Computed values

Within r²SCAN+rVV10, a (100) slab of MgV<sub>2</sub>O<sub>4</sub>(OH)<sub>4</sub> (C2) is found to have an E<sub>vac</sub> − E<sub>VBM</sub> of 7.09 eV. Within r2SCAN, Li<sub>4</sub>HfS<sub>4</sub> (Pnma) is found to have a ρ of 3.09 g/cm3, a decomposition energy (negative if stable) of 91 meV per atom and a cohesive energy of 4.29 eV/atom. Within r2SCAN, a (10-12) slab of HgAs<sub>2</sub>O<sub>6</sub> (P-31m) is found to have a surface energy σ of 0.64 J m⁻². Within r2SCAN, Ni<sub>6</sub>CuZnN<sub>2</sub> (Pm-3m) is found to have an E<sub>f</sub> of -0.10 eV/atom. Within r2SCAN, NiIr<sub>7</sub> (Fm-3m) is found to have a largest atomic magnetic moment of 1.15 μ_B, a magnetization of 0.27 T, an unsigned degree of spin polarisation at E<sub>F</sub> of 12 % and an energy advantage of parallel spin alignment over the best alternative arrangement of 200 meV per magnetic atom. A H<sub>i</sub> center in LiHg<sub>33</sub>Ga<sub>3</sub>Se<sub>36</sub> (P31m) was studied in r²SCAN+rVV10, where its binding energy of a single interstitial H atom equals -0.50 eV, its excess volume of the cell with one added H atom over the pristine cell equals -11.9 Å^3 and its Δμ<sub>tot</sub> of the cell upon incorporation of a single H atom equals 0.00 μ_B. CuNbO<sub>3</sub> (C2/m) was studied in r²SCAN+U+rVV10, where its E<sub>f</sub> equals -2.19 eV/atom. Within r²SCAN+rVV10, Bi<sub>5</sub>Se<sub>8</sub> (R-3m) is found to have a G-modulus of 14 GPa and a modulus of elasticity of 36 GPa. Within r2SCAN, Zr2Ta (P-3m1) is found to have a cell volume per atom of 21.1 Å³ per atom. Ti4Nb2SnB10S2 (P-6m2) was studied in r2SCAN, where its surface energy for the energetically favored orientation and termination equals 0.47 J m⁻² and its WF of the most easily formed facet in its most stable termination equals 5.59 eV. Within r²SCANh, barium strontium europium arsenide (Ba15Sr8EuAs16) (P1) is found to have a computed E<sub>gap</sub> of 0.91 eV. Within r²SCAN+rVV10, NaCaGeTeSe<sub>2</sub> (C2/m) is found to have a ρ of 4.16 g/cm3, a decomposition energy (negative if stable) of 34 meV per atom and a cohesive energy of 3.73 eV/atom. LiSr3YMg7N8 (P3m1) was studied in r2SCAN, where its ρ equals 3.86 g/cm3, its decomposition energy (negative if stable) equals 44 meV per atom and its cohesive energy equals 3.99 eV/atom. Within r²SCAN+U+rVV10, TlNi<sub>2</sub>GeO<sub>3</sub>(AsO<sub>4</sub>) (R-3) is found to have a largest atomic magnetic moment of 1.72 μ_B, a magnetization of 0.00 T and an energy advantage of parallel spin alignment over the best alternative arrangement of -2.6 meV per magnetic atom. A (001) slab of NbNi<sub>5</sub>Zn<sub>2</sub>Sb<sub>2</sub> (I4/mmm) was studied in r2SCAN, where its electron work function equals 3.92 eV. Within r²SCAN+rVV10, CsNaSiAs<sub>2</sub> (C2/m) is found to have a ρ of 3.80 g/cm3 and a cohesive energy of 3.09 eV/atom. Nb<sub>11</sub>VB<sub>12</sub> (Pm) was studied in r2SCAN, where its magnetic moment equals 0.00 μB/atom. ReI<sub>3</sub> (P2<sub>1</sub>/m) was studied in r²SCAN+rVV10, where its cell volume per atom equals 36.6 Å³ per atom. As measured, it has a volume of 35.92 Å³/atom (diffraction). Within r²SCAN+U, SrLaScTiO<sub>6</sub> (Pc) is found to have a magnetic moment of 0.00 μB/atom. Within r²SCAN+rVV10, a (102) slab of SiC<sub>3</sub> (I-42d) (remark: a learned potential puts a cut that couldn't be used 0.67 J/m² lower) is found to have a semilocal ionization energy of 5.96 eV and a CBM depth below vacuum (semi-local functional) of 4.32 eV. Within r²SCAN+rVV10, CuNb<sub>7</sub>S<sub>16</sub> (P2/c) is found to have a largest atomic magnetic moment of 0.27 μ_B, a magnetization of 0.00 T, an unsigned degree of spin polarisation at E<sub>F</sub> of 0.00 % and an energy advantage of parallel spin alignment over the best alternative arrangement of -13 meV per magnetic atom. Within r²SCAN+U, CaNi<sub>3</sub>O<sub>6</sub> (P6<sub>3</sub>/m) is found to have an E<sub>f</sub> of -1.42 eV/atom. PdIn<sub>3</sub> (I-4) was studied in r2SCAN, where its cell volume per atom equals 21.6 Å³ per atom. Within r²SCAN+rVV10, Zr<sub>15</sub>Ag<sub>2</sub>Hg<sub>2</sub>Sb (P4<sub>2</sub>/m) is found to have a magnetic moment of 0.00 μB/atom.